DFT results

- Cu3Mg(OH)6Cl2 (space group P-3m1): optB86b-vdW formation energy -1.12 eV per atom
- YCrO4 (space group I41/amd): PBE+D3 (remark: D3 may have made this false) formation energy -2.69 eV per atom
- SmRh2 (space group Fd-3m): revPBE formation energy -0.68 eV per atom; vs experiment: formation enthalpy = -197 kJ/mol (by direct synthesis calorimetry)
- orthorhombic HoCoO3: RPBE formation energy -2.11 eV per atom
- NiAs-type PtPb: MACE-MPA-0 (a learned potential that was trained on PBE), at its own relaxed structure and not DFT's formation energy -0.25 eV per atom; vs experiment: formation enthalpy = -69 kJ/mol (give or take 0.034, by direct synthesis calorimetry)
- B2 IrAl (space group Pm-3m): HSE06 formation energy -1.17 eV per atom; vs experiment: formation enthalpy = -185 kJ/mol (give or take 0.018, by direct synthesis calorimetry)
- CsIO3 (space group R3m): vdW-DF2 formation energy -1.09 eV per atom; vs experiment: CsIO3 (phase not stated): formation enthalpy = -526.3 kJ/mol (298 K)
- OsO4 (space group C2/c): revPBE+D3 formation energy -0.96 eV per atom; vs experiment: formation enthalpy = -394.1 kJ/mol (yellow, 298 K)